Computed values

C10H12P2O4 (P-1) | DFT-LDA | conduction-band effective mass 1.70 m_0
Rh3Mn2Sb (P-3m1), +1.5% isotropic strain within the (0001) plane | PBEsol+DMFT | largest paramagnetic-state d-shell local moment at long times 3.987 μB | max. d-shell μ_inst 4.079 μB
Ge2SnSeTe2 (Immm) | r2SCAN meta-GGA (remark: doubtful: the gap is so narrow that the bands may be crossed or inverted) | calculated direct gap Eg,dir 0.127 eV
ZnSnPbS3 (I4mm) | HSE06 hybrid DFT (remark: doubtful: it includes the strain energy of another functional's geometry) | ΔEf -0.48 eV atom⁻¹
Sn2Hf2S5Se3 (P3m1) | TM | conduction-band effective mass 0.53 m_0
Nb2FeCa3O9 (P-3m1) | r²SCAN+rVV10 | magnetic moment per atom 0.27 Bohr magnetons per atom
Al5Ru3Ti (Imm2), pressurized to 10 GPa | SCAN | density of states within about 0.2 eV of the Fermi energy 0.384 states/eV per atom
r-BN (R3m), pressurized to 6 GPa | rVV10 | volume 8.2 Å³ per atom; vs experiment: BN (F-43m) at ambient pressure: volume 5.91 Å³/atom (diffraction)
TlInCl6 (R-3) | DD-r²SCANH | calculated band gap 3.08 eV
Ca3Fe2O5Br2 (I4/mmm) | DFT-LDA | density of states within about 0.4 eV of the Fermi energy 0.378 states/eV per atom | spin polarization ratio near the Fermi energy -26.33 % | largest local magnetic moment (spin contribution) 3.083 μB
Ga2Ti5ZrO2 (Amm2) | MACE-MPA-0 (machine-learned potential) | wavenumber of the lowest-lying optical phonon at the Brillouin zone centre (negative if imaginary) 108.1 1/cm
Zn3STe2 (C222), -1.5% isotropic strain within the (001) plane | MACE-MPA-0 (machine-learned potential) | volume 23.3 Å³ per atom
RuCs2Cl2Br4 (I4/mmm) | HSE06 hybrid DFT | calculated band gap 1.58 eV
W13Ta3 (Amm2), under uniaxial strain of -2% in the [010] direction | PET-MAD-S 1.6 (machine-learned potential) | strain-induced change in total energy 5.889 meV atom⁻¹ | σ (uniaxial, tension positive) -5.870 GPa
HfZrPtS6 (P3m1) | rev-vdW-DF2 | mh* (harmonic average over directions) 1.014 m_0
RbGeCl3 (R-3) | HSE06 hybrid DFT | unit cell dimension c 21.15 angstrom | density 2.236 g/cm^3 | mean distance to the closest neighbouring atom 2.547 angstrom | shortest Rb nearest-neighbor distance 3.292 angstrom